Simulation summary

In the lab, unstrained AgCrS2 (R3m) shows an ordered moment of 2.66 μB (for Cr, 1.5 K, neutron powder diffraction). At the DFT-PBEsol level, silver chromium disulfide in R3m, no. 160 (-4.5% biaxial strain in (0001), no Poisson relaxation) shows a maximum local spin moment of 2.718 μ_B, an E_strain of 45.21 meV/atom and an average in-plane normal stress (+ tensile, − compressive) of -9.768 GPa. At the PBE+U level, La3Sb3V2O14 in P1, no. 1 shows a maximum local spin moment of 2.690 μ_B. At the BLYP level, KLaCrO3 in C2 shows a maximum local spin moment of 2.491 μ_B. According to DFT-PBEsol, VF2 in P42/mnm (-0.5% biaxial strain in the (001) plane) has a maximum local spin moment of 2.686 μ_B, an E_strain of 0.474 meV/atom and an average in-plane normal stress (+ tensile, − compressive) of -0.764 GPa. At the DFT-PBEsol level, a nanosheet of Hf4VSnS12 shows a maximum local spin moment of 0.891 μ_B. According to HSEsol, a sheet of VSe2 has a maximum local spin moment of 1.373 μ_B. Experiment gives V2O3 (R-3c) at ambient pressure an ordered moment of 1.2 μB (for V). At the DFT-PBEsol level, rhombohedral vanadium(III) oxide (at a pressure of 2 GPa) shows a maximum local spin moment of 1.008 μ_B. At the LAK level, BiMn2VO7 in Cm, no. 8 (+2% isotropic strain within the (001) plane) shows a maximum local spin moment of 3.778 μ_B. At the DFT-PBEsol level, Bi2FeAlO6 in R3 (+1.5% uniaxial strain along [0001]) (remark: not the ground state) shows a maximum local spin moment of 3.950 μ_B, an E_strain of 1.072 meV/atom and a tension-positive uniaxial stress of 2.275 GPa. According to DFT-PBE, PdNiAg2 in Pmmm, no. 47 ((010)-layered antiferromagnetic order) has a maximum local spin moment of 0.537 μ_B and an energy with respect to the ferromagnetically initialized state of 0.30 meV per Ni atom. According to DFT-PBEsol, Cs2NaCoF6 in R-3m, no. 166 (-0.5% isotropic strain within the (0001) plane) has a maximum local spin moment of 2.985 μ_B, an E_strain of 0.201 meV/atom and an average in-plane normal stress (+ tensile, − compressive) of -0.349 GPa. When CoF2 (P42/mnm) is measured, the ordered moment is 2.57 μB (for Co, at a low temperature). At the LDA (VWN)+U level, CoF2 in P42/mnm shows a maximum local spin moment of 2.721 μ_B. At the PBE+U level, Y2Mn2O7 in Fd-3m (spins ferromagnetic) shows a maximum local spin moment of 2.784 μ_B. According to mBJ, Li2MnO2 in P-3m1, no. 164 has a maximum local spin moment of 4.617 μ_B. According to PBE+U, Eu2Re15Ge2 in R-3m, no. 166 has a maximum local spin moment of 6.610 μ_B. As measured, MnAl2O4 (Fd-3m) has an ordered moment of 3.58 μB (spinel, for Mn, 4.2 K, tetrahedral site, inversion 0.042, not corrected for inversion, neutron diffraction). According to DFT (r2SCAN), manganese aluminum oxide spinel in Fd-3m, no. 227 has a maximum local spin moment of 4.436 μ_B. According to DFT-PBE, a nanosheet of RuNiF6 (remark: not the ground state) has a maximum local spin moment of 1.670 μ_B. At the DFT-PBE level, Ba2HfMnO6 in P4/mmm, no. 123 (lattice fixed to that of Ba2TiMnO6) shows a maximum local spin moment of 2.673 μ_B. In the lab, SrRuO3 (perovskite, Pnma) at ambient pressure shows an ordered moment of 1.4 μB (for Ru, neutron diffraction). At the HSEsol level, cubic perovskite SRO (at a pressure of 5 GPa) shows a maximum local spin moment of 1.232 μ_B. At the DFT (r2SCAN) level, Rb3CrF7 in P4/mbm, no. 127 shows a maximum local spin moment of 1.960 μ_B. At the PBE+U level, Li2V3WO8 in C2/c, no. 15 shows a maximum local spin moment of 1.860 μ_B. At the DFT-PBEsol level, Mo4GaSe8 in F-43m, no. 216 (+2.4% isotropic strain within the (110) plane) shows a maximum local spin moment of 0.149 μ_B, an E_strain of 6.744 meV/atom and an average in-plane normal stress (+ tensile, − compressive) of 3.251 GPa. At the PBE+U level, BaY2MnO5 in I4/mcm, no. 140 shows a maximum local spin moment of 4.440 μ_B. Measurements on FePO4 (Pnma) find an ordered moment of 4.15 μB (for Fe, at 2 K, by neutron diffraction, on a powder). At the DFT-PBEsol level, ferric phosphate in Cmcm, no. 63 (+2% isotropic strain within the (001) plane) shows a maximum local spin moment of 3.850 μ_B. At the DFT (r2SCAN) level, Co2RhNiP2 in P-62m, no. 189 (under uniaxial strain of +2% in the [0001] direction) shows a maximum local spin moment of 0.957 μ_B. At the PBE+U level, TlCrV2O8 in P2_1/m, no. 11 shows a maximum local spin moment of 1.200 μ_B. According to DFT-PBE, Mo12NiAl3 in Pmmm, no. 47 has a maximum local spin moment of 0.000 μ_B. According to DFT-PBE, B2 HfCo has a maximum local spin moment of 0.923 μ_B. According to PBE+U, K2EuSb5 in Cmc2_1, no. 36 has a maximum local spin moment of 6.750 μ_B. At the PBE+U level, Cd3FeCoO6 in R-3c, no. 167 shows a maximum local spin moment of 4.250 μ_B. In the lab, unstrained NiS (nickel arsenide structure, P63/mmc) shows an ordered moment of 1.7 μB (for Ni, low-temperature antiferromagnetic phase). At the hybrid DFT (HSE06) level, nickel monosulfide in P4_2/mmc, no. 131 (lattice fixed to that of PtS) shows a maximum local spin moment of 0.005 μ_B. At the hybrid DFT (HSE06) level, a nanosheet of nickel(II) oxide shows a maximum local spin moment of 0.931 μ_B.